DFT results

crystal  symmetry  system  experimental value  theory  remark  result
cubic boron arsenide  -  palladium at the boron position, 1-in-27 replacement  -  AM05  doubtful  total spin magnetic moment of the cell 0.054 Bohr magnetons; maximum local spin moment 0.012 Bohr magnetons
Al6FeGe2  P31m  lead at the germanium position, 1-in-12 replacement  -  r²SCAN  doubtful: the cells may differ in a second way, such as a distortion that only some of them made, so their differences needn't come from the stated change  D(E) averaged from about 0.4 eV below to about 0.4 eV above E_F 0.252 states/eV per atom
AgGaSc  P31m  neutral scandium-on-gallium antisite defect, supercell of 27 atoms  -  GGA-PBEsol  -  D(E) averaged from about 0.4 eV below to about 0.4 eV above E_F 0.570 states/eV per atom
PS3Sn  R-3  -  -  r2SCAN+rVV10  -  harmonic mean of the directional hole effective masses 0.681 m₀
Cu2P8SiSn3Zn2  C2  -  -  r²SCAN  -  density 4.432 g/cm^3; mean nearest-neighbour (NN) spacing 2.325 Å; unit cell dimension a 7.780 Å; unit-cell edge length b 11.02 Å; length of lattice vector c 7.778 Å; cell angle beta (conventional cell) 90.04 degrees
scheelite-type barium molybdate  -  -  volume = 16.67 Å³/atom (298 K, diffraction)  r²SCAN  -  V/N 17 Å³/atom
PdZn3  I4/mmm  -  -  r²SCAN  -  D(E) averaged from about 0.2 eV below to about 0.2 eV above E_F 0.211 states/eV per atom; Fermi-surface average of v_F 11.09 10⁵ m/s
AuBaScTe3  Cmcm  -  -  optPBE-vdW  -  ΔE_f -1.2 eV per atom
Al2NiPt5  I4/mmm  -  -  GGA-PBEsol  -  computed band gap 0.0 eV
Co2Ni5Pd2  C2/m  -  -  r2SCAN+rVV10  -  D(E) averaged from about 0.4 eV below to about 0.4 eV above E_F 0.964 states/eV per atom; spin polarization near the Fermi level -73.33 %; maximum local spin moment 2.080 Bohr magnetons
Bi5PtSr8  I-4  neutral platinum-on-bismuth antisite defect (site 1 of 2), supercell of 28 atoms  -  OFR2  -  D(E) averaged from about 0.4 eV below to about 0.4 eV above E_F 0.503 states/eV per atom
CTaTi3  C2/m  -  -  r²SCAN  -  unit cell dimension a 9.684 Å; unit-cell edge length b 4.246 Å; length of lattice vector c 8.157 Å
thallium astatide  Fm-3m  neutral thallium-on-astatine antisite defect, supercell of 32 atoms  -  r²SCAN  doubtful  maximum local spin moment 0.566 Bohr magnetons
Br2S2Zr  -  neutral zirconium vacancy defect in a sheet, supercell of 30 atoms  -  HISS  -  EA 6.6 eV
Cu4ScY5(1 1 0) slab  P4/mmm  9.7 Å thick film  -  r²SCAN  -  work function Φ 3.1 eV
GaGePt2Y(1 0 0) slab  P4/nmm  8.3 Å thick film  -  HISS  -  work function Φ 4.3 eV